Simulation summary

At the r2SCANh level, Sr2ZrTiO6 in I4/m (at 8 GPa) shows a calculated band gap of 4.1 eV.
At the DFT (PBE) level, LuTiNbAl in Pmm2 shows a density of states within about 0.2 eV of the Fermi energy of 1.163 states/eV per atom and a mean Fermi speed of 2.399 10⁵ m/s.
At the MACE-MPA-0 (machine-learned potential) level, Ba₂ZrTiO₆ in P4/mmm (+1.6% uniaxial deformation along [001]) shows an average volume per atom of 14 Å^3/atom.
According to DFT (PBE), CdZnTe₂ in P4̄m2 (-0.8% uniaxial deformation along [001]) has a direction-averaged hole mass m_h (harmonic mean) of 0.155 mₑ, a strain energy of 0.252 meV per atom and a uniaxial stress σ (positive in tension) of -0.239 GPa.
At the DFT (PBEsol) level, PdCo₂MnNi₄ in P4̄m2 shows a calculated band gap of 0.0 eV.
According to DFT (PBE), InGa₄AsSb₄ in R3m (+1% equibiaxial strain in (112̄0)) has a density of states within about 0.2 eV of the Fermi energy of 0.052 states/eV per atom, a strain energy of 1.598 meV per atom and an average in-plane normal stress (+ tensile, − compressive) of 0.917 GPa.
At the MACE-MPA-0 (machine-learned potential) level, CrFeCo₂N₄ in Cm (-1% equibiaxial strain in (001)) shows a strain energy of 0.897 meV per atom and an average in-plane normal stress (+ tensile, − compressive) of -1.467 GPa.
At the DFT (PBEsol) level, Mg₂TiSnO₆ in R3 (-3.6% equibiaxial strain in (101̄0)) shows a direction-averaged hole mass m_h (harmonic mean) of 1.862 mₑ, a strain energy of 25.65 meV per atom and an average in-plane normal stress (+ tensile, − compressive) of -10.59 GPa.
At the DFT (PBEsol) level, GaAl₃P₄ in Cm shows a density of 2.796 g/cm³, an average nearest-neighbour interatomic distance of 2.364 Å, an a-axis lattice constant of 12.81 Å, a b lattice parameter of 3.864 Å, a c-axis length of 6.690 Å and a cell angle beta (conventional cell) of 100.0 °.
According to DFT (PBE), TaZrN₂ in P3m1 (1.5 GPa) has an a-axis lattice constant of 3.309 Å, a c-axis length of 5.966 Å, a density of 8.810 g/cm³, an average nearest-neighbour interatomic distance of 2.037 Å, a smallest first-neighbour distance of tantalum of 1.978 Å and a longest Ta–X distance (X = first-shell neighbor) of 2.090 Å.
According to DFT (PBE), BeCdO₂ in P3m1 has an average volume per atom of 11 Å^3/atom.
According to PET-OMat-S (machine-learned potential), WMoMnB2 in Cmmm (-2.25% biaxial strain in the (001) plane, other dimensions held) has a strain energy of 21.03 meV per atom and an average in-plane normal stress (+ tensile, − compressive) of -15.31 GPa.
According to non-SCC DFTB (tight binding), 3C-SiC in F4̄3m (+1.2% uniaxial deformation along [110]) has a strain energy of 1.991 meV per atom and a uniaxial stress σ (positive in tension) of 4.954 GPa.
According to DFT (PBE), InGa₃ in P6₃/mmc has an a-axis lattice constant of 6.106 Å, a c-axis length of 5.254 Å, a density of 6.342 g/cm³ and an average nearest-neighbour interatomic distance of 3.003 Å.
According to SevenNet-l3i5 (machine-learned potential), V₆FePd in Pm3̄ has an incompressibility of 195 GPa.
At the HSEsol level, Mg₃S₂Se in I4̄m2 shows a calculated band gap of 3.9 eV.
According to PET-OMAD-S (machine-learned potential), NbWMo₂ in Pm (+1% equibiaxial strain in (001)) has a strain energy of 3.242 meV per atom and an average in-plane normal stress (+ tensile, − compressive) of 3.262 GPa.
According to DFT (PBE), HfSiO₄ in Ima2 has an average volume per atom of 26 Å^3/atom. Experimentally, HfSiO4 (I41/amd) has a volume of 10.73 Å³/atom (diffraction).
According to DFT (PBEsol), CuFeSe₂ in P4̄2m (+3% equibiaxial strain in (001)) has an a-axis lattice constant of 5.507 Å, a c-axis length of 5.198 Å, a density of 5.843 g/cm³, an average nearest-neighbour interatomic distance of 2.382 Å, a smallest first-neighbour distance of copper of 2.417 Å and a longest Cu–X distance (X = first-shell neighbor) of 2.753 Å. In the lab, unstrained CuFeSe2 (eskebornite, Pm-3m) shows a density of 5.35 g/cm³ (directly measured).
At the BLYP level, LiCo2Sn in Fm-3m shows a Poisson's ratio (Voigt–Reuss–Hill average) of 0.281, a longitudinal sound velocity v_l (polycrystalline) of 5.017 km/s, a transverse sound velocity v_t of the polycrystalline aggregate of 2.770 km/s and an elastic-constant Debye temperature T_D of 383.7 K.
At the PBE+D3(BJ) level, ZrTiSn₂Te₈ in P2/m (ε_biax = +1.6% in the (100) plane, all other strains zero) shows an average nearest-neighbour interatomic distance of 2.853 Å, a smallest first-neighbour distance of titanium of 2.750 Å and a longest Ti–X distance (X = first-shell neighbor) of 2.794 Å.
At the PET-OMat-S (machine-learned potential) level, SiGe in P6̄m2 (+2% uniaxial deformation along [112̄0], cell otherwise fixed) shows a strain energy of 3.763 meV per atom and a uniaxial stress σ (positive in tension) of 2.741 GPa.
According to GFN1-xTB (tight binding), zincblende AlAs (-2% uniaxial deformation along [111]) has a strain energy of 2.577 meV per atom and a uniaxial stress σ (positive in tension) of -1.888 GPa.
At the PET-OMat-S (machine-learned potential) level, Co3Pd3Ni2 in Pmm2 shows an incompressibility of 156 GPa.
According to WC, Pd₄HfSi in Pmmn has a density of states within about 0.4 eV of the Fermi energy of 0.443 states/eV per atom.
According to revTPSS, Ag₁₁CuSn₄ in Pmm2 (+2.4% equibiaxial strain in (001)) (remark: doubtful: the k-mesh, or the interpolation on it, may be too coarse) has a density of states within about 0.4 eV of the Fermi energy of 0.258 states/eV per atom.
According to DFT (r2SCAN), AlBNP in Cm (+1% uniaxial deformation along [001]) has an a-axis lattice constant of 12.19 Å, a b lattice parameter of 3.144 Å, a c-axis length of 5.125 Å, a density of 2.846 g/cm³, an average nearest-neighbour interatomic distance of 1.798 Å and a smallest first-neighbour distance of boron of 1.584 Å.
According to DFT (PBEsol), PbFe2HfO6 in R3 (remark: doubtful) has a mean Hf-site bond distance (CN = 6) of 2.093 Å.
At the DFT (r2SCAN) level, La₃Ti₂AlO₉ in P4/mmm (+1% equibiaxial strain in (100)) shows a c-axis length of 11.79 Å, a density of 6.348 g/cm³, an average nearest-neighbour interatomic distance of 2.085 Å, a smallest first-neighbour distance of oxygen of 1.864 Å, a longest O–X distance (X = first-shell neighbor) of 2.049 Å and a lattice strain Δd/d_0 of the (100) planes of -0.649 %.
At the DFT (r2SCAN) level, In4AlP2Sb3 in Imm2 (+1% biaxial strain in the (001) plane, other dimensions held) shows a calculated band gap of 0.3 eV.
At the PBE+U level, Eu₃Co₆Ga₂ in Im3̄m shows an average volume per atom of 17 Å^3/atom.
At the optB88-vdW level, WMoS₃Se in P3m1 (-1% equibiaxial strain in (0001)) shows an average volume per atom of 19 Å^3/atom.